Calculated properties

KAuCl4 [C2/c]; r²SCAN; average volume per atom 28 Å³/atom; vs expt.: KAuCl4 (P21/c): volume = 27.61 Å³/atom (diffraction)
Al1 Cu1 Pt2 W2 [P21/m], 2 + 2 superlattice; GGA-PBEsol; average volume per atom 15 Å³/atom
Al1 Pd1 [Pnma]; HSE; average volume per atom 14 Å³/atom
Ba1 Ca1 Pb1 [Pnma]; r²SCAN; average volume per atom 39 Å³/atom
ordered Mo0.5W0.5Co4Pt [P-4m2], 1 + 1 superlattice; r²SCAN (remark: doubtful); average volume per atom 12 Å³/atom
Ca1 Cu2 Mg1 [P4/mmm]; GGA-PBEsol; average volume per atom 18 Å³/atom
Ba2SbSnP [P21/m]; GGA-PBEsol; average volume per atom 36 Å³/atom
rock-salt lead(II) telluride; r²SCAN; average volume per atom 35 Å³/atom; vs expt.: volume = 33.61 Å³/atom (298 K, diffraction)